{"compound": "MgCuSn", "space_group": "F-43m", "method": "PBEsol", "remark": "without LO-TO splitting", "top zone-centre optical mode [cm^-1]": 230}
{"compound": "PbCdSe2", "space_group": "R-3m", "method": "PET-OMat-S (machine-learned potential)", "remark": "without LO-TO splitting", "top zone-centre optical mode [cm^-1]": 152}
{"compound": "VNb", "space_group": "Pm-3m", "system": "on the lattice of VMn", "method": "MACE-MPA-0 (machine-learned potential)", "remark": "without LO-TO splitting", "top zone-centre optical mode [cm^-1]": 335}
{"compound": "beta-Sn", "space_group": "I41/amd", "system": "at 3 GPa", "method": "PET-MAD-S 1.6 (machine-learned potential)", "remark": "without LO-TO splitting", "top zone-centre optical mode [cm^-1]": 132, "experiment": "Sn (β-Sn, I41/amd) at ambient pressure: highest zone-centre phonon = 132.5 cm⁻¹ (Γ5 mode, neutron scattering)"}
{"compound": "B1 BaTe", "system": "+0.75% [001] uniaxial strain", "method": "PBEsol", "remark": "without LO-TO splitting", "top zone-centre optical mode [cm^-1]": 96}
{"compound": "Ge3C", "space_group": "P-4m2", "method": "PET-OMAD-S (machine-learned potential)", "remark": "without LO-TO splitting", "top zone-centre optical mode [cm^-1]": 566}
{"compound": "layered LiCoO2", "space_group": "R-3m", "system": "-0.75% biaxial strain in the (0001) plane", "method": "PET-OMAD-S (machine-learned potential)", "remark": "without LO-TO splitting", "top zone-centre optical mode [cm^-1]": 597, "experiment": "unstrained LiCoO2 (rhombohedral layered, R-3m): highest zone-centre phonon = 595 cm⁻¹ (Raman spectroscopy)"}
{"compound": "In2Ni", "space_group": "I4/mcm", "method": "PBEsol", "remark": "without LO-TO splitting", "top zone-centre optical mode [cm^-1]": 207}
{"compound": "AlB2N2P", "space_group": "P3m1", "system": "+1.5% biaxial strain parallel to (0001)", "method": "PBEsol", "remark": "without LO-TO splitting", "top zone-centre optical mode [cm^-1]": 1039}
{"compound": "B3 BeTe", "system": "external pressure of 1 GPa", "method": "PBEsol", "remark": "without LO-TO splitting", "top zone-centre optical mode [cm^-1]": 482, "experiment": "BeTe (F-43m): highest zone-centre phonon = 461 cm⁻¹ (film, Raman scattering)"}
{"compound": "Zr4Al2CN", "space_group": "P-3m1", "method": "r2SCAN", "remark": "without LO-TO splitting", "top zone-centre optical mode [cm^-1]": 571}
{"compound": "Pb2ZnSe2Te", "space_group": "I4/mmm", "method": "PBEsol", "remark": "without LO-TO splitting", "top zone-centre optical mode [cm^-1]": 156}